| compound | space group | case | method | result | observed |
|---|---|---|---|---|---|
| Mo2Ir2PtB5 | Imm2 | - | r²SCAN | crystal density 12.77 g/cm3; decomposition energy (negative if stable) 17 meV per atom; cohesive energy per atom 6.59 eV atom⁻¹; N(E_F) 0.41 per eV per atom | - |
| EuFeC2 | Amm2 | - | r²SCAN | formation energy -0.1 eV atom⁻¹ | - |
| Mn2CrTi2N5 | Cm | - | r2SCAN+rVV10 | site magnetic moment (max.) 3.44 μB; magnetisation μ_0M 0.00 T; E(lowest non-FM order) − E(FM) -266 meV per magnetic atom | - |
| Na6ZnSe4 | P63mc | - | r2SCAN+rVV10 | volume per atom 24 Å3/atom | - |
| BaB2O3F2 | R32 | - | GGA-PBE | volume per atom 12 Å3/atom | - |
| La2SiAs3 | Ibam | - | r²SCAN | formation energy -0.8 eV atom⁻¹ | - |
| Ba6NiSnGe | Immm | - | GGA-PBE | crystal density 4.82 g/cm3; decomposition energy (negative if stable) 72 meV per atom; cohesive energy per atom 2.86 eV atom⁻¹; N(E_F) 0.85 per eV per atom | - |
| Cs2CuVSe4 | Fddd | - | DD-r2SCANH with spin-orbit coupling | computed electronic band gap 2.2 eV | - |
| MgMnF6 | R-3 | - | r²SCAN | crystal density 3.43 g/cm3; decomposition energy (negative if stable) -88 meV per atom; cohesive energy per atom 4.40 eV atom⁻¹ | density = 3.39 g/cm³ (LiSbF6 type, X-ray density) |
| BaPtSn | P63/mmc | - | r²SCAN | crystal density 8.25 g/cm3; decomposition energy (negative if stable) 127 meV per atom; cohesive energy per atom 4.50 eV atom⁻¹; N(E_F) 0.89 per eV per atom | - |
| Li2CuMn3O8 | C2/m | - | r2SCAN+U | crystal density 4.44 g/cm3 | - |
| Li3CuO3 | P42/mnm | - | HSE | computed electronic band gap 2.9 eV | Li3CuO3 (phase not stated): band gap = 0.88 eV (298 K, n-type) |
| Na3Y3I4Br8 | P2/m | - | GGA-PBE | volume per atom 53 Å3/atom | - |
| CaNpIr3In | P-3m1 | - | r²SCAN | formation energy -0.5 eV atom⁻¹ | - |
| Co2CrTaO6 | R3 | - | r2SCAN+U | site magnetic moment (max.) 2.57 μB; magnetisation μ_0M 0.33 T; E(lowest non-FM order) − E(FM) -28 meV per magnetic atom | - |
| Y2TcO4 | Cmce | bands: r2scan, kelvin: 600 | r2SCAN+DMFT on the frontier bands at 600 K, paramagnetic | paramagnetic DMFT energy gap in a low-energy model of the frontier bands 1.6 eV; paramagnetic-state persistent on-site moment (one Cartesian component) from dynamical mean-field theory on the frontier bands 2.9 μB | - |
| Fe2TeF4 | I4/mmm | transition: Néel | r2SCAN+U fit to orders, mean field | mean-field Néel temperature T_N from energy mapping 935 K | - |
| KGaF4 | I-42m | - | r2SCAN+rVV10 | volume per atom 17 Å3/atom | KGaF4 (Pnma): volume = 14.56 Å³/atom (diffraction) |
| MgSiPoTe4 | I-4 | - | HSE06 with spin-orbit coupling | offset of the lowest direct bandgap above the fundamental bandgap (HSE06 hybrid functional with spin–orbit interaction) 0.21 eV; HSE06 energy gap without minus with spin-orbit interaction 0.38 eV | - |
| Zr2CCl2 | R-3m | - | r2SCAN+rVV10 | formation energy -1.8 eV atom⁻¹ | - |
| Y3Hg2Ga4 | P-62m | - | r²SCAN | computed electronic band gap 0.0 eV | - |
| MgCd2WO6 | I4/m | - | HSEsol | formation energy -1.9 eV atom⁻¹ | - |
| KTl | P-62m | - | r²SCAN | formation energy -0.1 eV atom⁻¹ | KTl (Cmce): formation enthalpy = -13.5 kcal/mol (298 K) |
| Gd2IrAu3Ga4 | P-4m2 | - | r²SCAN | site magnetic moment (max.) 7.13 μB; magnetisation μ_0M 0.00 T; absolute spin polarisation at the Fermi level 0.0 %; E(lowest non-FM order) − E(FM) -6 meV per magnetic atom | - |
| TlSi2Te | P-3m1 | - | GGA-PBE | crystal density 5.61 g/cm3; decomposition energy (negative if stable) 199 meV per atom; cohesive energy per atom 3.35 eV atom⁻¹; N(E_F) 0.23 per eV per atom | - |
| WSb2O6 | Pc | - | r2SCAN+D4 | crystal density 6.89 g/cm3; decomposition energy (negative if stable) -30 meV per atom | WSb2O6 (tungstibite, P21212): density = 6.9 g/cm³ (single crystal) |
| HgNpO4 | Cmmm | - | r²SCAN | site magnetic moment (max.) 0.84 μB; magnetisation μ_0M 0.00 T; E(lowest non-FM order) − E(FM) -3 meV per magnetic atom | - |
| LiPbBr3 | R3c | gap: HSE06, wavelength: 589, thickness: 500 | HSE06, changed by as much as spin-orbit coupling changes PBE's | bandgap calculated with spin–orbit coupling (SOC) 3.39 eV | - |
| Tl2O | R-3m | - | r2SCAN+rVV10 | volume per atom 23 Å3/atom | volume = 22.51 Å³/atom (diffraction) |
| La2Ac3Te3 | P63/mcm | - | r2SCAN+rVV10 | crystal density 8.14 g/cm3; cohesive energy per atom 4.71 eV atom⁻¹; N(E_F) 0.56 per eV per atom | - |
| MoTcCl7 | C2/m | - | r2SCAN+rVV10 | formation energy -1.1 eV atom⁻¹ | - |
| CsAlTe3 | P21/c | - | r2SCAN+rVV10 | volume per atom 39 Å3/atom | - |